Computed values

We ran optB88-vdW on LaGa2Si2 [P-3m1] and found that its volume is 22.1 Å³ per atom.

When 1T-SnSe2 [P-3m1] (+1.5% biaxial strain in the (10-10) plane) is calculated with CHGNet 0.3.0+D3(BJ) (machine-learned potential), the volume is 24.7 Å³ per atom. In experiments on unstrained SnSe2 (P-3m1), the volume is 25.74 Å³/atom (diffraction).

We ran GGA-PBEsol on Zr2N2O [Cmc21] (at the lattice parameters of Ti2N2O) and found that its highest zone-centre vibration of the computed cell is 889.5 cm⁻¹.

When α-tetrafluoromethane [C2/c] (under 2 GPa pressure) is calculated with r2SCAN+D3(BJ)-ATM, the computed smallest direct gap is 10.93 eV.

When In5P2Bi2Sb [C2] (ε_biax = +0.75% in the (001) plane) is calculated with PET-OMAD-S (machine-learned potential), the volume is 31.8 Å³ per atom.

We ran PBEsol+DMFT on delafossite PdCoO2 [R-3m] (+2.4% [1-100]/[0001] shear strain) and found that its largest lasting moment of a d shell in the paramagnet is 0.065 μB, its largest instantaneous moment of a d shell is 1.034 μB and its mass enhancement of the quasiparticles is 1.226.

When PdAu2Sn4 [R-3m] (at the lattice parameters of PdCu2Sn4) is calculated with r²SCAN, the density of states within about 0.2 eV of the Fermi level is 0.358 states/eV per atom.

We ran GGA-PBEsol on Pb3Zn4S7 [Cm] and found that its hole mass (harmonic mean over directions) is 1.050 m_e.

When Ge2H12B2N2 [P21/c] is calculated with SCAN (remark: doubtful), the hole mass (harmonic mean over directions) is 2.147 m_e.

When SrSc2S4 [I422] is calculated with GGA-PBEsol, the computed smallest direct gap is 1.577 eV.

When Mg2MoO5 [Cmcm] is calculated with RS-DDH, the onset of strong absorption (10 per μm) is 4.527 eV, the reflectance at 589 nm is 13.16 %, the refractive index at 589 nm is 2.139, the extinction coefficient at 589 nm is 0.000, the refractive index at 193 nm is 1.438 and the extinction coefficient at 193 nm is 1.505.

When CaAl2P2 [P63/mmc] is calculated with r²SCAN, the bulk modulus is 74 GPa.